Computed values

tetragonal BaBiHMg(101) surface (P4/nmm, No. 129), 8.4 Å thin film by HSEsol → electron affinity (EA) 3.11 eV
hexagonal AlB₂ (P6/mmm, No. 191), Pt_Al, substitution level 1/24 by optB88-vdW → D(E) averaged from about 0.4 eV below to about 0.4 eV above E_F 0.133 states/eV per atom
monoclinic Br₂CoH₄O₂ (C2/m, No. 12) by HSE12s → calculated HOMO-LUMO energy gap ΔE_HL 5.105 eV, maximum site-projected spin moment 2.679 μB
LaH2I (P-3m1) by HSE06+D3 → calculated band gap 2.96 eV
monoclinic BiI₃Zn₃ (Pm, No. 6) by TPSSh → calculated band gap 1.06 eV
cubic GePtSn (F4̄3m, No. 216), V_Sn×, pure-element reservoirs, 24-atom supercell by r2SCAN (remark: doubtful) → E_form 0.92 eV
TiO2 (Pnma), (001) surface, 13.6 Å film by WC → valence band maximum below the vacuum level 6.58 eV [experiment: TiO2 (P42/mnm): ionisation energy 7.36 eV (single crystal, (001) face, photoelectron spectroscopy)]
tetragonal Hf₄NiSi (I422, No. 97), V_Hf×, 24-atom supercell by PBEsol → D(E) averaged from about 0.4 eV below to about 0.4 eV above E_F 1.046 states/eV per atom
NaRhSe2 (R3m), Cl substituting for Se (site 1 of 2), 25% Cl by HSE06 → calculated HOMO-LUMO energy gap ΔE_HL 0.000 eV, net spin magnetisation per cell 1 μB, maximum site-projected spin moment 0.870 μB
rhombohedral LiO₆Ti₃ (R3, No. 146), Li_Ti× (site 3 of 3), 40-atom supercell by PBEsol → D(E) averaged from about 0.4 eV below to about 0.4 eV above E_F 0.343 states/eV per atom, spin polarization near the Fermi level 9.62 %, net spin magnetisation per cell 0.681 μB, maximum site-projected spin moment 0.078 μB
orthorhombic MoPd₂(100) surface (Cmcm, No. 63), 16.4 Å thin film by vdW-DF3-opt1 → work function φ 5.28 eV
tetragonal As₅Ca₈S (I4̄, No. 82), V_As× (site 2 of 2), 28-atom supercell by r2SCAN+rVV10 → D(E) averaged from about 0.4 eV below to about 0.4 eV above E_F 0.102 states/eV per atom
YAg7Al5 (C2), neutral Ag vacancy (next to 5 Ag, 5 Al and 2 Y), 26-atom cell by r2SCAN → average outward displacement of the defect's nearest neighbors -0.045 Å, displacement d_max of the most displaced host atom 0.136 Å
tetragonal AtPZn₂(110) surface (I4̄2d, No. 122), 4.2 Å thin film by HSE06 → electron affinity (EA) 3.08 eV
tetragonal Hf₃Si₂ (P4/mbm, No. 127), Ir_Si, substitution level 1/12 by r2SCAN → D(E) averaged from about 0.4 eV below to about 0.4 eV above E_F 0.641 states/eV per atom
AlB2-type B₂Cr(112̄0) surface, 4.4 Å thin film by r2SCAN+rVV10 (remark: doubtful) → work function φ 5.76 eV [experiment: B2Cr (P6/mmm): work function 3.36 eV (probably effective work function, thermionic emission)]